Computed values

Cs2KOsO6 (Fmm2), pH: 7; a Pourbaix diagram (r2SCAN, with tabulated energies of ions and oxides); driving force to decompose in water at pH 7 and 1.23 V 0.38 eV per atom; share of its atoms other than O and H that dissolve or leave as gas at pH 7 and 1.23 V 100 %; volume of the solids with oxygen that it turns into at pH 7 and 1.23 V, over its own 0.0
CsPdF3 (P63/mmc); r2SCAN; largest atomic moment 1.31 μB; magnetisation 0.09 T
Al(SeO3)Br·6H2O (R3); HSE06; theoretical least direct gap 6.15 eV
La2CI2 (No. 166); r2SCAN; formation energy -1.10 eV/atom
Cs2PoCl6 (No. 186); r2SCAN+rVV10; density 4.01 g/cm³; energy above competing phases -86 meV/atom; cohesive energy 3.02 eV/atom [lab value: Cs2PoCl6 (face-centered cubic, Fm-3m): density 3.82 g/cm³]
EuSrF4 (No. 123); r2SCAN; volume 16.2 Å³/atom
CaNiGeH (P4/nmm); PBE; formation energy -0.52 eV/atom
Rh2TlSbO6 (No. 12); HSE06; theoretical least direct gap 3.34 eV
POCl5 (No. 11); r2SCAN+D4; formation energy -0.94 eV/atom
Eu2CaH6 (No. 174); r2SCAN; magnetic moment 1.56 μB/atom
GdO (Fm-3m); r2SCAN; magnetic moment 0.00 μB/atom
CaPdF6 (R-3); r2SCAN+U; formation energy -2.54 eV/atom
CHN2Cl2 (P-1); r2SCAN+D4; formation energy 0.19 eV/atom
Sn4SrBaAs4 (No. 187), nonmagnetic calculation; r2SCAN; theoretical band gap 0.00 eV
VLuF6 (No. 74); r2SCAN+U; density 3.43 g/cm³; energy above competing phases 65 meV/atom
Al3Pt6Si (No. 31), nonmagnetic calculation; PBE; density 14.22 g/cm³; cohesive energy 5.62 eV/atom; states at Fermi level 0.37 per eV per atom
Al2BeO4 (No. 227); AFQMC on cohesion (against r2SCAN); correction by AFQMC to the cohesive energy -0.01 eV per atom
TlScLi (No. 187); r2SCAN; magnetic moment 0.00 μB/atom
In3MnAs4 (No. 215); PBE; magnetic moment 0.50 μB/atom
BaCdH4 (P21/c); r2SCAN; formation energy -0.23 eV/atom
Mn2NaF6 (No. 7); r2SCAN+U; volume 13.1 Å³/atom
SnRh6GdB2 (No. 123); r2SCAN; magnetic moment 0.62 μB/atom
BiMn4O12Se3 (No. 1); r2SCAN; formation energy -1.35 eV/atom
GaCo4Y4 (No. 12); PBEsol+DMFT at 600 K with a fixed double counting; magnetic ions' share of the states at the poorer edge of the gap by DMFT, taken as 0 if there is no gap or a wide band sets it 0.0 %; mean lasting moment of the Co atoms by DMFT 0.3 μB
AlMnZr (No. 194); r2SCAN; volume 17.9 Å³/atom
BiSbAs2 (R3m); r2SCAN; volume 27.7 Å³/atom
MnRbO2 (No. 62); r2SCAN; spin polarisation of a current along its best direction 0.0 %; largest altermagnetic splitting 0.00 eV; mean altermagnetic splitting 0.000 eV; lead of the best altermagnetic order over the best other -68.3 meV per magnetic atom
FePdF5 (P-1), element: Pd; r2SCAN+U+V (U and V by linear response); largest moment of an atom by r2SCAN+U+V 4.01 μB
AlLiO2 (No. 166); r2SCAN; shear modulus 82 GPa; Young's modulus 209 GPa
bcc Au; r2SCAN; formation energy 0.02 eV/atom
CaLiSi2 (No. 62); PBE; density 2.13 g/cm³; energy above competing phases -15 meV/atom; cohesive energy 3.57 eV/atom; states at Fermi level 0.36 per eV per atom
Pt2Mo-type Ni2Mo (No. 71); r2SCAN; density 9.83 g/cm³; energy above competing phases 6 meV/atom; cohesive energy 5.02 eV/atom; states at Fermi level 0.69 per eV per atom